purple plague (AuAl2) in Fm-3m, (111) surface, 3.5 Å film by LDA (remark: doubtful: the k-mesh, or the interpolation on it, may be too coarse) → vacuum work function 4.28 eV
C40 WSi2(0001), t_film = 11.0 Å by revTPSS → vacuum work function 4.28 eV; vs experimental value: WSi2 (I4/mmm): work function = 4.62 eV
magnesium cadmium oxide Mg2CdO3 in P-3m1, No. 164, (10-10) slab, t_film = 7.9 Å by LDA → vacuum work function 3.93 eV
calcium nitride Ca2N in R-3m, No. 166, (11-20) slab, t_film = 8.9 Å by r2SCAN+D3(BJ) → vacuum work function 2.25 eV; vs experimental value: Ca2N (R-3m): work function = 3.5 eV (photoemission)
L10 NiFe in P4/mmm, (110) surface, 10.7 Å film by PBEsol → vacuum work function 4.71 eV
face-centered cubic Ru(111), t_film = 11.0 Å by r2SCAN → vacuum work function 4.93 eV; vs experimental value: Ru (P63/mmc): work function = 4.52 eV (mean of literature values, surface cleanliness less certain)
C54 TiSi2(001), t_film = 4.3 Å by WC → vacuum work function 3.97 eV; vs experimental value: TiSi2 (Fddd): work function = 3.95 eV
cobalt palladium germanide CoPdGe2 in Pmn21, No. 31, (100) slab, t_film = 5.1 Å by PBEsol → vacuum work function 4.64 eV
intermetallic PtPb4(100) in P4/nbm, No. 125, t_film = 13.4 Å by PBE → vacuum work function 3.80 eV
niobium tungsten tin sulfide NbWSn2S8 in Cm, No. 8, isolated sheet, 2-layer by PBE+D3(BJ) (remark: doubtful) → vacuum work function 5.66 eV
skutterudite RhSb3(110), t_film = 16.3 Å by optB88-vdW → vacuum work function 4.59 eV
tantalum nitride TaN in P-62m, No. 189, (10-10) slab, t_film = 7.5 Å by revPBE → vacuum work function 4.21 eV; vs experimental value: TaN (phase not stated): work function = 4.3 eV (film, approximate, gate metal)
molybdenum sulfide MoS2, As(S) defect in a sheet, sublattice concentration 1/24 by r2SCAN → vacuum work function 6.05 eV
intermetallic Y3Ru(100) in Pnma, No. 62, t_film = 3.6 Å by PBEsol → vacuum work function 2.85 eV
titanium tin selenide TiSnSe4 in C2/m, No. 12, isolated sheet, 2-layer by r2SCAN+rVV10 → vacuum work function 5.90 eV
cobalt silicide Co3Si in P63/mmc, No. 194, (0001) slab, t_film = 3.9 Å by optB88-vdW → vacuum work function 5.11 eV